AM05 predicts that Ta2VCN2 (space group Amm2, no. 38) has a volume of 10.9 A^3/atom.

DFT (LDA) predicts that InGa3N3As (space group P3m1, no. 156) has a volume of 14.6 A^3/atom.

DFT-PBE predicts that CuTlC2O6 (space group R-3) has a net magnetization of 0.03 μB/atom.

LAK gives ordered Sn0.5Si0.5O2 (space group C2, no. 5) a theoretical minimum direct band gap of 3.065 eV.

DFT-PBEsol predicts that HfNi2Si2 (space group I4/mmm, no. 139) (at a pressure of 9 GPa) has a theoretical energy band gap of 0.00 eV.

PET-OMat-S (machine-learned potential) predicts that L12 PdNi3 has a speed of sound (longitudinal, polycrystalline) of 5.488 km s⁻¹, a polycrystalline transverse sound velocity of 2.860 km s⁻¹ and a θ_D^el of 416.2 K.

DFT-HSE06 predicts that rhombohedral perovskite BiAlO3 has a theoretical energy band gap of 3.99 eV.

DFT-PBE gives Ba3Sr3Sn2S2 (space group P-4m2, no. 115) an E_f of -1.03 eV per atom.

DFT-PBEsol predicts that NaLi5P2 (space group P3m1) (+2% biaxial strain in the (0001) plane, other dimensions held) (remark: without LO-TO splitting) has a maximum zone-center phonon frequency (no LO-TO splitting) of 445 cm⁻¹.

SevenNet-0 (machine-learned potential) predicts that FeSi-type CoSi has a volume of 10.9 A^3/atom.

When Cs2S3 (Cmc21) is measured, the volume is 34.21 Å³/atom (diffraction). PBE+D4 predicts that Cs2S3 (space group Cmc2_1, no. 36) has a volume of 34.2 A^3/atom.

DFT (LDA) gives NiAs-type MoN a near-Fermi-level density of states (DOS, window half-width ≈ 0.2 eV) of 0.452 states/eV per atom and a ⟨v_F⟩ of 7.121 10⁵ m/s.

Experimentally, Cd0.5Zn0.5S0.5Se0.5 (wurtzite, P63mc) has a band gap of 2.45 eV (film, 300 K, optical transmission). HSE06@PBE gives CdZnSSe (space group P3m1, no. 156) a theoretical minimum direct band gap of 1.438 eV.

DFT-PBE predicts that a sheet of NbMoTe4 has a workfunction of 5.01 eV.

Experiment gives unstrained Cs2LiVO4 (Cmc21) a volume of 19.02 Å³/atom (diffraction). DFT-PBEsol predicts that Cs2LiVO4 (space group Cmc2_1, no. 36) (under biaxial strain of +2% in the (001) plane) has a volume of 19.0 A^3/atom.

Measurements on unstrained RuAl (Pm-3m) find a volume of 13.39 Å³/atom (diffraction). DFT-PBE gives B2 RuAl (space group Pm-3m) (+1.2% biaxial strain in the (001) plane) a volume of 13.8 A^3/atom.

DFT-r2SCAN predicts that zinc-blende GeC (space group F-43m) has an energy per atom referenced to the P63mc structure of -0.99 meV per atom.

DFT-PBEsol gives In3AlP3Sb (space group Pmm2, no. 25) (lattice parameters set to In3AlAs3Sb values) an average distance from each atom to its closest neighbor of 2.558 Å and an avg. NN distance at the P site (4 neighbors) of 2.603 Å.

In the lab, unstrained Si3N4 (P31c) shows a volume of 10.49 Å³/atom (diffraction). DFT-PBE predicts that α-Si3N4 (space group P31c, no. 159) (under biaxial strain of -1.2% in the (0001) plane) has a volume of 10.5 A^3/atom.

DFT-PBEsol predicts that WCoPtNi (space group Pmmm, no. 47) (under biaxial strain of +1.6% in the (001) plane) has a volume of 12.8 A^3/atom.

DFT-PBE predicts that Cu3NbSe2S2 (space group Cmm2) has a volume of 22.3 A^3/atom.

DFT-PBE gives TiSi3O8 (space group C222, no. 21) a theoretical minimum direct band gap of 3.191 eV.

rev-vdW-DF2 predicts that ordered W0.5Mo0.5Te2 (space group P-3m1, no. 164) (under biaxial strain of -0.8% in the (0001) plane) has a volume of 25.1 A^3/atom.

TPSS predicts that Mn2AsBr (space group P3m1, no. 156) (lattice parameters set to Mn2PBr values) has a net magnetization of 0.00 μB/atom.